trigonal Te [P3121], -0.75% biaxial strain in the (0001) plane; PBE+D3(BJ); cell volume per atom 31.8 Å³ per atom [experimental value: unstrained Te (P3121): volume 33.94 Å³/atom (diffraction)]
SrPbTiSnO6 [R3m], -1.5% uniaxial strain along [0001]; DFT (PBE); E_strained − E_unstrained 1.812 meV per atom; σ_uniaxial (tensile > 0) -2.618 GPa
CdSnO2 [P4mm], at 2 GPa; HSE06@PBE; computed Eg (direct) 1.593 eV
ZnTe [F-43m], +0.8% uniaxial strain along [001]; bond-order (force field); cell volume per atom 27.4 Å³ per atom [experimental value: unstrained ZnTe (F-43m): volume 28.22 Å³/atom (diffraction)]
cubic diamond (C), at 1.5 GPa; DFT (PBE); cell volume per atom 5.7 Å³ per atom [experimental value: C (Fd-3m) at ambient pressure: volume 5.67 Å³/atom (313 K, diffraction)]
ordered Ta0.25Nb0.75N [R-3m]; r2SCAN+SOC (remark: doubtful: it includes the strain energy of another functional's geometry); heat of formation -1.08 eV/atom
W4GaAlC2 [P-6m2], on the lattice of Cr4GaAlC2; DFT (PBEsol); mean nearest-neighbour distance 2.153 Å; mean W-site bond distance (CN = 3) 2.033 Å
Al4P2AsSb [Pmm2]; DFT (PBEsol); lattice parameter a 4.025 Å; unit-cell parameter b 8.061 Å; c 5.682 Å; crystal density 3.302 g/cm³; mean nearest-neighbour distance 2.434 Å; shortest Al–neighbor distance in the first coordination shell 2.405 Å
InGaAl2P4 [P3m1]; DFT-LDA; crystal density 3.560 g/cm³; mean nearest-neighbour distance 2.371 Å; lattice parameter a 3.896 Å; c 12.86 Å; mean P-site bond distance (CN = 4) 2.396 Å
Ni4Cu3Al7 [P3m1]; DFT (PBEsol); crystal density 5.508 g/cm³; mean nearest-neighbour distance 2.520 Å; lattice parameter a 2.688 Å; c 29.60 Å; mean first-shell distance ⟨R⟩ for the Al site 2.729 Å
RbLaF4 [R-3m], +1.6% biaxial strain in the (0001) plane; DFT-LDA; perpendicular strain ε⊥ along the (0001) normal -1.459 %
SnGe2SiS5 [Cm]; RPBE (remark: doubtful: it includes the strain energy of another functional's geometry); heat of formation -0.19 eV/atom